Computed values

| Crystal | Symmetry | System | measured | Functional | Remark | Result |
|---|---|---|---|---|---|---|
| VLuN2 | P6_3/mmc | - | - | SCAN+rVV10 | - | formation energy -1.59 eV/atom |
| Sn4Cd4PNAs6 | P1 | - | - | DFT-PBEsol | - | formation energy -0.01 eV/atom |
| hexagonal rubidium hexafluoromanganate(IV) | - | spins alternating (0001) planes | - | r²SCANh | doubtful: it includes the strain energy of another functional's geometry | energy relative to the ferromagnetic start 0.22 meV per Mn atom |
| barium zincate | P3_121 | - | - | WC | - | hole mass (harmonic mean over directions) 2.432 m_e |
| Bi5As4S | Immm | - | - | DFT-PBEsol | - | volume 26.0 Å³/atom |
| VSrAsO6 | P312 | - | - | PET-MAD-S 1.6 (machine-learned potential) | - | bulk modulus 118 GPa |
| Ac2ZnO4 | I4/mmm | - | - | r²SCANh | - | theoretical band gap 2.14 eV |
| Al5CuIrTi | P3m1 | +3% biaxial strain in the (0001) plane | - | DFT-PBEsol | - | volume 15.8 Å³/atom |
| Tl2PBi | I-42d | - | - | DFT (r2SCAN) | - | volume 33.7 Å³/atom |
| Ta12RhAuSb2 | Pmm2 | +1.6% biaxial strain in the (001) plane | - | DFT (LDA) | - | density of states within about 0.4 eV of the Fermi level 0.870 states/eV per atom |
| ZrIr2Au | P4/mmm | - | - | DFT (r2SCAN) | - | volume 16.2 Å³/atom |
| SnClI | Pnma | -1% uniaxial strain along [010] | SnClI (Pnma): a = 8.42, b = 4.43, c = 10.04 Å (X-ray diffraction, on the paper's own axes) | r²SCAN+rVV10 | - | lattice constant a 8.553 Å; lattice constant b 4.340 Å; lattice constant c 10.21 Å; density 4.924 g/cm³; mean distance to the nearest neighbour 2.772 Å; shortest distance from Sn to its first shell of neighbours 2.622 Å |
| MoRu6 | C2/m | -2.4% biaxial strain in the (001) plane | - | DFT (r2SCAN) | - | volume 13.5 Å³/atom |
| HfCuF6 | R-3 | - | - | DFT-PBEsol | - | formation energy -2.90 eV/atom |
| AuSrO2 | R-3m | - | - | MACE-MPA-0 (machine-learned potential) | - | formation energy -1.56 eV/atom |
| Zn2AuPd5Ca8 | Fmm2 | Fmm2 order with 17% unlike pairs | - | DFT (r2SCAN) | - | density of states within about 0.4 eV of the Fermi level 0.412 states/eV per atom; energy relative to the Fmm2 order with 33% unlike pairs -0.956 meV/atom |
| ullmannite-type BiIrS | - | -3.6% uniaxial strain along [001], other dimensions held | - | DFT (r2SCAN) | - | energy relative to the unstrained cell 23.32 meV/atom; uniaxial stress, positive in tension -10.93 GPa |
| Zn4SbP3I4 | Cm | - | - | PET-OMAD-S+D3(BJ) (machine-learned potential) | - | volume 26.4 Å³/atom |
| BiZnNO | P4/nmm | at 12 GPa | - | DFT (r2SCAN) | - | theoretical band gap 1.11 eV |
| Sn2HfZr2Se10 | P3m1 | - | - | r²SCAN+rVV10 | - | volume 25.9 Å³/atom |
| AlInAu2Y | P4/nmm | - | - | SevenNet-l3i5 (machine-learned potential) | - | elastic constant C11 77.06 GPa; elastic constant C12 93.03 GPa; elastic constant C13 79.79 GPa; elastic constant C33 107.6 GPa; elastic constant C44 15.43 GPa |
| InCo2FeN | P4/mmm | - | - | DFT-PBEsol | - | elastic constant C13 124.0 GPa; elastic constant C33 334.9 GPa; elastic constant C44 79.04 GPa; largest spin moment on one atom 1.539 μB; Poisson's ratio (Hill average) 0.295; longitudinal speed of sound in a polycrystal 5.986 km/s |
| half-Heusler NiTiGe | F-43m | +2.4% uniaxial strain along [111] | - | DFT (LDA) | - | theoretical band gap 0.61 eV |
| Sc4Sb2BiP | P-3m1 | - | - | DFT-PBEsol | without LO-TO splitting | highest zone-center phonon frequency 287 cm-1 |
| VTiHfTe6 | P3m1 | +0.8% biaxial strain in the (0001) plane | - | r²SCAN+D3(BJ) | - | volume 27.9 Å³/atom |
| Rh4FeSi2 | R-3m | - | - | OFR2 | - | formation energy -0.59 eV/atom |
| Cu2LaSrGe12 | I4/mmm | - | - | PET-OMAD-S (machine-learned potential) | - | volume 20.0 Å³/atom |
| bismuth oxyselenide | I4/mmm | -1.6% uniaxial strain along [100] | - | revPBE0 | - | theoretical band gap 1.83 eV |
| SrHOI | P6_3mc | - | - | DFT-PBEsol | - | volume 22.0 Å³/atom |
| AlPdMg2 | P4/mmm | -1.2% uniaxial strain along [100] | - | EAM (force field) | - | volume 18.5 Å³/atom |
| AlRbS2 | C2/c | - | - | TASK | - | onset of strong absorption (10 per μm) 6.663 eV; reflectance at 589 nm 7.668 %; refractive index at 589 nm 1.766; extinction coefficient at 589 nm 0.000; refractive index at 193 nm 2.298; extinction coefficient at 193 nm 0.116 |
| Ni5CoFe2 | Pmmm | - | - | PET-OMat-S (machine-learned potential) | - | formation energy -0.08 eV/atom |